In7PAs6 (R3m, No. 160), ε_[11-20] = -2%, uniaxial / HISS / volume: 27.2 Å³/atom
NiCuSb2 (P-3m1) / SCAN+rVV10 / volume: 17.8 Å³/atom; vs lab value: volume = 18.26 Å³/atom (diffraction)